Crystal	Space group	Case	Functional	Remark	Result	observed
orthorhombic Ca₂MgPd₂	Immm, #71	-	r2SCAN	not checked against measurements	electron-phonon coupling constant λ 0.169; transport electron-phonon coupling constant λtr along a 0.161; transport electron-phonon coupling constant λtr along b 0.173; λtr,c 0.163; Allen-Dynes logarithmic average phonon frequency 13.9 meV	-
cubic CaCu₄In	F4̄3m, #216	-	r2SCAN	not checked against measurements	electron-phonon coupling constant λ 0.348; electron–phonon transport coupling parameter 0.345; Allen-Dynes logarithmic average phonon frequency 14.2 meV	-
LuOs2	P63/mmc	-	PBEsol	not checked against measurements	electron-phonon coupling constant λ 0.984; transport electron-phonon coupling constant λtr along a 0.973; λtr,c 0.950; Allen-Dynes logarithmic average phonon frequency 12.2 meV	electron–phonon coupling constant 0.59 (hexagonal Laves C14, MgZn2-type, by McMillan's formula, heat capacity with McMillan inversion)
cubic Li₂PtIn	F4̄3m, #216	-	r2SCAN	not checked against measurements	electron-phonon coupling constant λ 0.410; electron–phonon transport coupling parameter 0.412; Allen-Dynes logarithmic average phonon frequency 10.2 meV	-
cubic Li₂MgIn	Fm3̄m, #225	-	PBEsol	not checked against measurements	electron-phonon coupling constant λ 0.379; electron–phonon transport coupling parameter 0.360; Allen-Dynes logarithmic average phonon frequency 14.7 meV	-
cubic Laves phase Al2La	Fd-3m	-	PBEsol	not checked against measurements	electron-phonon coupling constant λ 0.644; electron–phonon transport coupling parameter 0.623; Allen-Dynes logarithmic average phonon frequency 14.4 meV	-
cubic Au	Fm3̄m, #225	-	r2SCAN	not checked against measurements	electron-phonon coupling constant λ 0.208; electron–phonon transport coupling parameter 0.205; Allen-Dynes logarithmic average phonon frequency 8.71 meV	electron–phonon coupling constant 0.13 (femtosecond pump-probe reflectivity)
C54 TiGe₂	Fddd, #70	a shortest, b intermediate, c longest	PBEsol	not checked against measurements	electron-phonon coupling constant λ 0.271; transport electron-phonon coupling constant λtr along a 0.278; transport electron-phonon coupling constant λtr along b 0.312; λtr,c 0.263; Allen-Dynes logarithmic average phonon frequency 20.9 meV	-